Computed values

| Crystal | Symmetry | System | expt. | Method | Remark | Result |
|---|---|---|---|---|---|---|
| GeBiGaSe4 | I-4m2 | - | - | GGA-PBE | - | total DOS at the Fermi energy 0.281 states/eV per atom |
| B1 SrTe | - | +1% uniaxial strain along [111] | unstrained SrTe (Fm-3m): smallest direct gap = 3.6 eV (optical spectroscopy) | GW (G₀W₀@PBE) | - | calculated minimum direct band gap 3.661 eV |
| intermetallic CuCo | #166 | on the lattice of RhCo | - | GGA-PBEsol | doubtful | electronic density of states near the Fermi level (within about 0.2 eV) 1.094 states/eV per atom |
| ordered Hf₀.₅Zr₀.₅S₂ | - | 2D slab | - | GGA-PBE | - | ionization potential 6.45 eV |
| intermetallic FeCoPdNi | #47 | - | Fe0.25Co0.25Ni0.25Pd0.25 (alloy, Fm-3m): saturation moment per atom = 1.478 μB (magnetization isotherm at 50 K) | LDA (VWN) | - | magnetization M 1.37 μB/atom |
| ordered AlAs₀.₇₅Sb₀.₂₅ | #8 | - | - | r²SCAN+D4 | - | directionally averaged hole effective mass (harmonic mean) 0.306 m0 |
| Sn₂ZnSe₃ (tin zinc selenide) | #164 | - | - | GGA-PBE | - | enthalpy of formation -0.39 eV per atom |
| ordered In₀.₅Ga₀.₂₅Al₀.₂₅N | #156 | P3m1 order with 10% unlike pairs | - | GGA-PBEsol | doubtful: it includes the strain energy of another functional's geometry | enthalpy of formation -0.41 eV per atom |
| AgInTe2 | P-4m2 | at 1.5 GPa | - | GGA-PBE | - | lowest ω_opt(Γ) (< 0 if imaginary) 27.08 cm-1 |
| LiLa₂RuO₆ (lithium lanthanum ruthenium oxide) | #14 | - | - | vdW-DF2 | - | magnetization M 0.30 μB/atom |
| Pb3GeSSe2Te | - | sheet, +1.5% uniaxial strain along a shortest lattice vector | - | HSEsol | - | calculated band-gap energy 1.37 eV |
| TaNb₂GeO₈ | #25 | - | - | SevenNet-l3i5 (machine-learned potential) | doubtful: it relaxed to a cell whose proportions differ from the given one's by over 8% | mean atomic volume 11.4 Å3/atom |
| K₂SbNbO₆ | #25 | -3% biaxial strain in the (100) plane, other dimensions held | - | DFT-LDA | doubtful | directionally averaged hole effective mass (harmonic mean) 1.171 m0 |
| TiVO3 | R3c | on the lattice of CrVO3 | - | GGA-PBEsol | - | average distance from each atom to its closest neighbor 1.934 angstrom; mean distance between the titanium site and the 6 closest atoms 1.986 angstrom |
| Tl2InScF6 | Fm-3m | - | - | GGA-PBEsol | - | lattice parameter a 9.050 angstrom; calculated density 6.116 g/cm³; average distance from each atom to its closest neighbor 2.301 angstrom |
| ordered Zr₀.₅Ti₀.₅N | #187 | - | - | rSCAN | - | mean atomic volume 10.8 Å3/atom |
| Sc₆AlN₇ (scandium aluminum nitride) | #166 | - | - | PET-OMAD-S (machine-learned potential) | - | mean atomic volume 10.7 Å3/atom |
| BiSb5Te9 | Cm | +2.4% biaxial strain in the (001) plane, other dimensions held | - | PBE+D3(BJ) | - | average distance from each atom to its closest neighbor 3.065 angstrom; shortest Te–X distance (X in the first shell) 3.017 angstrom; longest center-to-vertex distance in the Te coordination polyhedron 3.241 angstrom |
| Li2PtCd | F-43m | - | - | GGA-PBEsol | without LO-TO splitting | ω_max(Γ) 373 cm-1 |
| ZrTaWSi₆ (zirconium tantalum tungsten silicide) | #3 | +1.5% uniaxial strain along [010], other dimensions held | - | GGA-PBEsol | - | average distance from each atom to its closest neighbor 2.582 angstrom; shortest W–X distance (X in the first shell) 2.588 angstrom; longest center-to-vertex distance in the W coordination polyhedron 2.818 angstrom |
| TaNb₂N₃ (tantalum niobium nitride) | #139 | - | - | GGA-PBEsol | - | electronic density of states near the Fermi level (within about 0.2 eV) 0.449 states/eV per atom |
| La₃ScO₆ (lanthanum scandium oxide) | #8 | - | - | GGA-PBE | doubtful | conduction-band effective mass 2.86 m0 |
| PdPtS₂ (palladium platinum sulfide) | #164 | - | - | GGA-PBE | - | enthalpy of formation -0.10 eV per atom |
| chalcopyrite AgInS2 | I-42d | - | volume = 24.16 Å³/atom (diffraction) | r²SCAN | - | mean atomic volume 24.6 Å3/atom |
| Gd3Ru2IrGa8 | Immm | - | - | PBE+U | - | highest spin magnetic moment among all atomic sites 6.940 Bohr magnetons |
| TaP (tantalum phosphide) | #187 | - | TaP (I41md): highest zone-centre phonon = 411 cm⁻¹ (single crystal, Raman at room temperature) | r²SCAN | without LO-TO splitting | ω_max(Γ) 366 cm-1 |
| intermetallic MgZnCu | #74 | - | - | PW91 | - | electronic density of states near the Fermi level (within about 0.2 eV) 0.231 states/eV per atom |
| orthorhombic SnCd₂O₄ | - | - | a = 5.546, b = 9.888, c = 3.193 Å (diffraction, on the paper's own axes) | GGA-PBEsol | - | lattice parameter a 5.589 angstrom; cell parameter along the b axis 9.953 angstrom; length of lattice vector c 3.207 angstrom; calculated density 7.586 g/cm³; average distance from each atom to its closest neighbor 2.136 angstrom |
| ordered Mg₀.₂₅Cd₀.₅Zn₀.₂₅Se | #82 | - | - | HSE06@PBE | - | calculated band-gap energy 1.94 eV |
| h-MgO | P63/mmc | -2.4% biaxial strain in the (11-20) plane | unstrained MgO (Fm-3m): volume = 9.28 Å³/atom (77 K, diffraction) | GGA-PBEsol | - | mean atomic volume 10.9 Å3/atom |
| ordered AlP₀.₈As₀.₂ | #44 | -3% uniaxial strain along [100], other dimensions held | - | HSE06@PBE | - | calculated minimum direct band gap 1.866 eV |
| wurtzite MgSe | P63mc | +4.5% biaxial strain in the (11-20) plane | - | MACE-MPA-0 (machine-learned potential) | - | mean atomic volume 28.6 Å3/atom |